Calculated properties

According to r2SCAN meta-GGA, ordered Sr0.5Ca0.5Cl2 (No. 129) (2 + 2 superlattice) (remark: doubtful) has an average electron effective mass of 0.88 m_e. According to r2SCAN meta-GGA, YAl2Ga2N5 (No. 160) (on the lattice of ScAl2Ga2N5) (remark: without LO-TO splitting) has an ω_max(Γ) of 845 1/cm. At the DFT-LDA level, YSc2InN (No. 123) (+1.5% uniaxial strain along [110]) shows an electronic DOS in a window of about ±0.2 eV centered on the Fermi energy of 0.439 states/eV per atom, a strain energy of 2.806 meV atom⁻¹ and a tension-positive uniaxial stress of 3.339 GPa. At the r2SCAN meta-GGA level, V3CN2 (No. 71) shows a calculated density of 6.112 g/cc, an average nearest-neighbour interatomic distance of 2.025 Å, an a-axis length of 2.908 Å, a cell parameter along the b axis of 4.093 Å, a c-axis length of 8.803 Å and an average distance from the V site to its 6 nearest neighbors of 2.060 Å. At the GGA-PBEsol level, BaNiRhP2 (I-4m2) shows a minimum optical phonon frequency ω_min at the Γ point (imaginary modes negative) of 89.15 1/cm. At the HSE06 hybrid DFT level, NiAs-type VS (P63/mmc) shows an electronic DOS in a window of about ±0.2 eV centered on the Fermi energy of 0.597 states/eV per atom and a ⟨v_F⟩ of 4.477 10⁵ m/s. At the TM level, WRuCu2 (No. 38) shows an electronic DOS in a window of about ±0.2 eV centered on the Fermi energy of 0.665 states/eV per atom. According to r2SCAN+D3(BJ)-ATM, KNbO3 (No. 99) has a minimum optical phonon frequency ω_min at the Γ point (imaginary modes negative) of -119.0 1/cm, an orientationally averaged electronic relative permittivity ε_r,∞ of 5.123, an orientationally averaged refractive index in the long-wavelength limit of 2.263 and a birefringence (n_e − n_o) of -0.202. In the lab, KNbO3 (Amm2) shows an electronic permittivity of 4.69 and a refractive index of 2.2 (single crystal, at 633 nm). In the lab, KNbO3 (orthorhombic, Amm2) shows a size of the birefringence of 0.1789 (single crystal, at 532 nm). At the r2SCAN meta-GGA level, Sr2CN2O (No. 166) shows a volume per atom of 17.0 A^3/atom. At the HSE06 hybrid DFT level, VFeBi (No. 194) (remark: doubtful: the cell isn't fully relaxed) shows a theoretical E_gap of 0.00 eV. At the r2SCAN meta-GGA level, Fe7NiN2 (I4/mmm) (remark: doubtful: two programs disagree under PBEsol) shows a spin polarization around the Fermi energy of -64.36 %. At the r2SCAN+D3(BJ) level, HfSnS3Te (No. 156) shows a calculated density of 5.751 g/cc, an average nearest-neighbour interatomic distance of 2.627 Å, an a-axis length of 3.743 Å, a c-axis length of 12.40 Å and an average distance from the Hf site to its 6 nearest neighbors of 2.567 Å. At the PET-OMat-S (machine-learned potential) level, Cd3PCl3 (No. 6) shows an enthalpy of formation of -0.85 eV/atom. According to mTASK, SrCaYAgSe4 (No. 10) has a theoretical E_gap of 2.31 eV. At the vdW-DF2 level, KBrCl2 (R-3m) (+1.5% shear strain between [1-100] and [0001]) (remark: doubtful: it relaxed to a cell whose proportions differ from the given one's by over 8%) shows a strain energy of -0.013 meV atom⁻¹ and a shear component of the stress tensor of -0.014 GPa. According to r2SCAN+rVV10, V3PtS3Se5 (P3m1) has a volume per atom of 20.1 A^3/atom. At the TM level, Y2RuPdZn (No. 44) (on the lattice of Y2RuNiZn) shows a theoretical E_gap of 0.00 eV. At the r2SCAN meta-GGA level, BeS (No. 136) (+1% uniaxial strain along [001], other dimensions held) shows a strain energy of 0.859 meV atom⁻¹ and a tension-positive uniaxial stress of 1.942 GPa. At the r2SCAN meta-GGA level, ZrSi (No. 225) shows a room-temperature resistivity of 31.6 μΩ·cm. Experiment gives ZrSi (phase not stated) a resistivity of 49 μΩ cm (298 K). According to r2SCAN meta-GGA, KAcSnPbSe4 (I-4m2) has an average electron effective mass of 0.15 m_e. According to GGA-PBEsol, Al2O3 (No. 160) (+1.5% biaxial strain in the (0001) plane) (remark: without LO-TO splitting) has an ω_max(Γ) of 787 1/cm. When unstrained Al2O3 (corundum, R-3c) is measured, the highest zone-centre phonon is 751 cm⁻¹ (ceramic, Raman backscattering). At the MACE-MPA-0 (machine-learned potential) level, Y6C3Se2S (C2/m) (at 4.5 GPa) (remark: without LO-TO splitting) shows an ω_max(Γ) of 437 1/cm. At the r2SCAN50 level, MgHgZn2Se4 (P-4m2) shows a theoretical lowest direct bandgap of 4.000 eV. According to r2SCAN meta-GGA, Al2TeSe4 (I4/m) (+2% biaxial strain in the (001) plane, other dimensions held) has a theoretical lowest direct bandgap of 2.093 eV.